{"compound": "stannite-type Cu2ZnSnSe4", "method": "r2SCAN0", "remark": "without LO-TO splitting", "top optical phonon [cm-1]": 247, "experiment": "Cu2ZnSnSe4 (I-4): highest zone-centre phonon = 236 cm⁻¹ (powder, Raman)"}
{"compound": "corundum-type Mg4Ta2O9", "space_group": "P-3c1", "method": "revTPSS", "remark": "without LO-TO splitting", "top optical phonon [cm-1]": 804, "experiment": "highest zone-centre phonon = 823 cm⁻¹ (powder, 84 K, Raman scattering)"}
{"compound": "CsCl-type CsBr", "method": "BEEF-vdW", "remark": "without LO-TO splitting", "top optical phonon [cm-1]": 54, "experiment": "highest zone-centre phonon = 76.39 cm⁻¹ (measured phonon dispersion)"}
{"compound": "pyrope (Mg3Al2Si3O12)", "method": "vdW-DF2", "remark": "without LO-TO splitting", "top optical phonon [cm-1]": 993}